Computed values

| compound | symmetry | case | method | remark | calculated VBM–CBM gap [eV] | expt. |
|---|---|---|---|---|---|---|
| monoclinic Mg2RuIn2Ga | #12 | - | HSE06 | - | 0.00 | - |
| tetragonal LiBaScAs2 | #119 | - | WC | - | 0.60 | - |
| tetragonal NaNbO3 | #99 | - | HSE06 | - | 3.11 | NaNbO3 (Pbcm): band gap 3.4 eV (photoconductivity) |
| B2 LuZn | Pm-3m | - | PBEsol | - | 0.00 | - |
| triclinic La3AuS6 | #2 | -3.6% equibiaxial strain in (001) | r2SCAN+SOC | - | 0.87 | - |
| HfNb5Pd2 | Immm | - | HSE06 | - | 0.00 | - |
| rhombohedral Mg2ScWS6 | #146 | - | HSE06 | doubtful: the run may have ended in a false, metastable or unconverged electronic or spin state | 0.00 | - |
| tetragonal LiNiBr4 | #82 | - | DD-RSH-CAM | - | 2.86 | - |
| rhombohedral SnSb2S2Te2 | #160 | - | r2SCAN+rVV10 | doubtful: the gap is so narrow that the bands may be crossed or inverted | 0.07 | - |
| monoclinic BaSrGe4As4 | #10 | - | HSE06 | doubtful: the k-mesh, or the interpolation on it, may be too coarse | 0.17 | - |
| rhombohedral Mg2RuGa3 | #166 | - | r2SCAN+rVV10 | - | 0.00 | - |
| rhombohedral ZnHgSi2O6 | #146 | - | r2SCAN | - | 2.55 | - |
| monoclinic Ca2InSbO6 | #12 | - | mBJ | - | 3.92 | Ca2InSbO6 (P21/c): band gap 4.5 eV (powder, diffuse reflectance) |
| monoclinic ordered Fr2Se0.5S2.5 | #8 | - | HSE06 | - | 2.29 | - |
| monoclinic Rb2SnMg2Te4 | #12 | - | HSE06 | - | 1.66 | - |
| hexagonal MoRu2Ni | #187 | at 6 GPa | HSE06 | - | 0.00 | - |
| LiPd2Sn | Fm-3m | on the lattice of ZrPd2Sn | LAK | - | 0.00 | - |
| orthorhombic Hf2N2Te | #71 | - | HSE06 | - | 1.45 | - |
| tetragonal LaNbO4 | - | - | HSE06 | - | 5.89 | LaNbO4 (monoclinic fergusonite, C2/c): band gap 4.35 eV (powder, UV-vis diffuse reflectance) |
| tetragonal LuTi2Ga4 | #139 | ε_[001] = +2.4%, uniaxial | r2SCAN+D3(BJ)-ATM | - | 0.00 | - |
| tetragonal CdHgZn2Se4 | #111 | - | LDA | - | 0.24 | - |
| RhNiCu2 | Fm-3m | on the lattice of RhNiZn2 | LDA (VWN) | - | 0.00 | - |
| InAlPAs | Pmm2 | -3.6% biaxial strain in the (010) plane, other dimensions held | r2SCAN | - | 1.22 | - |
| orthorhombic Pb2ZnSSe2 | #44 | - | HSE06 | - | 0.27 | - |
| cubic Cu2O | #224 | +1.5% shear deformation between [110] and [001] | HSE06 | - | 1.95 | unstrained Cu2O (cuprite, Pn-3m): band gap 2.17 eV |
| cubic HfV2O7 | #205 | - | HISS | - | 4.81 | - |
| rhombohedral SrIn2SnO6 | #146 | - | HSE06 | - | 3.02 | - |
| Rb2SBr4I2 | C2/m | - | evGW0@r2SCAN | - | 2.32 | - |
| orthorhombic Sc3N2S | #71 | - | TPSS | - | 0.00 | - |
| SrAg2GaS4 | I-42m | - | HSE06 | - | 0.00 | - |
| Al7P4Sb3 | R3m | on the lattice of Ga7P4Sb3 | PBEsol+D3 | doubtful: the gap is so narrow that the bands may be crossed or inverted | 0.12 | - |
| WC-type NbN | - | ε_[11-20] = -1%, uniaxial | AM05 | - | 0.00 | unstrained NbN (Fm-3m): band gap 0 eV (a metal, no gap) |